Task: estimate the PBE+D3(BJ) result for Ga₆TeSe₅ [Cm, No. 8].
Answer: lattice constant a 16.18 Å, lattice constant b 3.839 Å and lattice constant c 11.96 Å

Q: What does PBE+D3(BJ) give for InGaSe₂ [R3m, No. 160]?
A: The lattice constant a is 3.888 Å and the lattice constant c is 24.47 Å.

Task: estimate the DFT-PBEsol result for RuCoNiCu [I4̄m2, No. 119].
Answer: lattice constant a 3.560 Å, lattice constant c 7.134 Å, density 10.37 g/cm³, mean distance to the nearest neighbour 2.517 Å and shortest distance between two atoms 2.517 Å

Task: estimate the PBE+D3(BJ) result for substitutional Ge on the Bi site (Ge(Bi)) in demicheleite-(Cl) (bismuth thiochloride) [Pnma, No. 62] (1/8 substitution).
Answer: lattice constant a 7.794 Å, lattice constant b 3.964 Å, lattice constant c 9.731 Å, mean distance from the doped site to its 5 nearest neighbours 2.675 Å and change in volume per atom -0.778 %

Task: estimate the PBE+D3(BJ) result for Sn₅S₄Se₆ [P3̄m1, No. 164].
Answer: lattice constant a 3.772 Å and lattice constant c 29.64 Å

In the lab, TlPbPS4 (Pnma) shows a = 12.098, b = 6.582, c = 8.809 Å (293 K, diffraction, on the paper's own axes).
Task: estimate the DFT-PBEsol result for TlPbPS4 [Pnma].
Answer: lattice constant a 12.40 Å, lattice constant b 6.503 Å and lattice constant c 8.509 Å

Q: What does PBE+D3(BJ) give for substitutional Sn on the Al site (Sn(Al)) in AlBNP [P6̄m2, No. 187] (25% Sn substitution)?
A: The lattice constant a is 3.197 Å, the lattice constant c is 6.319 Å, the mean distance from the doped site to its 3 nearest neighbours is 2.012 Å and the change in volume per atom is -0.429 %.

Task: estimate the PBE+D3(BJ) result for As substituting for Te (next to 3 Ga) in InGaSeTe [P3m1] (1 in 8).
Answer: lattice constant a 4.039 Å, lattice constant c 16.60 Å, mean distance from the doped site to its 3 nearest neighbours 2.449 Å and change in volume per atom -2.148 %

Task: estimate the DFT-PBE result for Sn substituting for Ga in monoclinic InGaO3 [C2/m] (1 in 6).
Answer: lattice constant a 13.32 Å, lattice constant b 3.304 Å, lattice constant c 6.153 Å, mean distance from the doped site to its 4 nearest neighbours 2.012 Å and change in volume per atom 3.208 %

Task: estimate the DFT-PBE result for B at a substitutional site (B(C)) in a sheet of carbon (1/32 substitution).
Answer: lattice constant a 2.481 Å, height between the outermost atoms 0.000 Å, mean distance from the doped site to its 3 nearest neighbours 1.495 Å and change in area per atom 1.030 %

Q: What does DFT-PBEsol give for Se substituting for P (site 8 of 8) in In3Al5P8 [Cm] (1 in 16)?
A: The lattice constant a is 26.02 Å, the lattice constant b is 3.985 Å, the lattice constant c is 6.915 Å, the mean distance from the doped site to its 4 nearest neighbours is 2.578 Å and the change in volume per atom is 0.788 %.

Task: estimate the DFT-PBE result for HfTi₃O₈ [C222, No. 21].
Answer: lattice constant a 5.441 Å, lattice constant b 9.978 Å, lattice constant c 5.446 Å, density 5.055 g/cm³, mean distance to the nearest neighbour 1.955 Å and mean distance from Ti to its 6 nearest neighbours 1.978 Å

Task: estimate the DFT-r2SCAN result for substitutional Pb on the Na site (Pb(Na)) in NaIO₂F₂ [Cmcm, No. 63] (1/4 substitution).
Answer: lattice constant a 7.301 Å, lattice constant b 7.377 Å, lattice constant c 7.311 Å, mean distance from the doped site to its 6 nearest neighbours 2.437 Å and change in volume per atom 7.181 %

As measured, YFe2Si2 (I4/mmm) has a = 3.923, c = 9.951 Å (powder X-ray diffraction).
Task: estimate the DFT-PBEsol result for YFe₂Si₂ [I4/mmm, No. 139].
Answer: lattice constant a 3.919 Å, lattice constant c 9.485 Å, density 5.853 g/cm³, mean distance to the nearest neighbour 2.411 Å and shortest distance between two atoms 2.253 Å

Q: What does DFT-PBEsol give for substitutional Ga on the Ge site (Ga(Ge)) (site 4 of 6) in Ge₆STe₅ [P1, No. 1] (1/12 substitution)?
A: The lattice constant a is 4.137 Å, the lattice constant b is 7.134 Å, the lattice constant c is 10.85 Å, the mean distance from the doped site to its 6 nearest neighbours is 2.949 Å and the change in volume per atom is -1.351 %.

As measured, YPtSb (F-43m) has a = 6.516 Å (diffraction).
Q: What does DFT-PBE give for YPtSb [F-43m]?
A: The lattice constant a is 6.614 Å.